According to Stillinger-Weber (force field), orthorhombic CdHg2Te3 (Imm2, orthorhombic) ((010) plane strained biaxially by -2%) has an E(ε) − E(0) of 5.830 meV per atom and an average of the two in-plane principal stresses (tension taken as positive) of -1.387 GPa. According to MACE-MPA-0 (machine-learned potential), cubic Na2Zn3Te4 (P-43m, cubic) ((111) plane strained biaxially by +0.5%) has an atomic volume of 31.6 Å³/atom. At the DFT (PBEsol) level, Ni2In-type rubidium sulfide shows an a of 5.471 Å, a c of 7.343 Å, a ρ of 3.541 g/cm3 and a mean nearest-neighbour distance of 3.324 Å. Measurements on Rb2S (cubic, Fm-3m) find a density of 2.91 g/cm³ (298 K). At the PET-OMAD-S (machine-learned potential) level, monoclinic TaVO5 (Pm, monoclinic) shows an atomic volume of 12.4 Å³/atom. As measured, TaVO5 (Pnma) has a volume of 16.19 Å³/atom (diffraction). At the SevenNet-l3i5 (machine-learned potential) level, tetragonal Eu3In2O5F2 (I4/mmm, tetragonal) (remark: without LO-TO splitting) shows a top zone-centre optical mode of 650 cm^-1. According to PET-OMat-S (machine-learned potential), cubic TiCo (Pm-3m, cubic) (at 4 GPa) has an atomic volume of 12.9 Å³/atom. According to r2SCAN+D3(BJ), monoclinic W2Nb2Se7Te (Pm, monoclinic) ((001) plane strained biaxially by +1.5%) has a mean density of states in a window of roughly ±0.4 eV centred on EF of 0.415 states/eV per atom, an E(ε) − E(0) of 5.748 meV per atom and an average of the two in-plane principal stresses (tension taken as positive) of 2.842 GPa. According to LAK, tetragonal Li4CaSe2I2 (P4/mmm, tetragonal) (remark: doubtful: it includes the strain energy of another functional's geometry) has a formation energy per atom of -1.51 eV per atom. At the PBEsol0 level, AlTaCl8 (P2) shows a theoretical energy band gap of 4.61 eV. At the DFT-LDA level, tetragonal PbZnSSe (P4/mmm, tetragonal) shows a mean density of states in a window of roughly ±0.2 eV centred on EF of 0.209 states/eV per atom and a ⟨vF⟩ of 7.433 10⁵ m/s. According to revPBE, monoclinic Nb2W3C2N3 (Pm, monoclinic) has a mean density of states in a window of roughly ±0.2 eV centred on EF of 0.179 states/eV per atom. According to DFT (PBE), ScIn2GaO6 (P-6m2) (at 8 GPa) has a theoretical min. direct gap of 2.120 eV. According to DFT (PBEsol), InAlGa2As2Sb2 (Pm) has an atomic volume of 27.0 Å³/atom. According to RPBE, monoclinic TaNO (C2/m, monoclinic) (uniaxial [100] strain of -0.8%) has a theoretical min. direct gap of 2.516 eV. Measurements on unstrained TaNO (C2/m) find a smallest direct gap of 2.59 eV (powder, optical). According to DFT (PBE), cubic barium titanate (Pm-3m, cubic) has a K0 of 161 GPa. When it is measured, the bulk modulus is 200 GPa (cubic perovskite). According to DFT (PBEsol), a nanosheet of bismuth telluroiodide (in-plane strain: -1%, biaxial) (remark: doubtful) has an E_vac − E_VBM of 5.83 eV.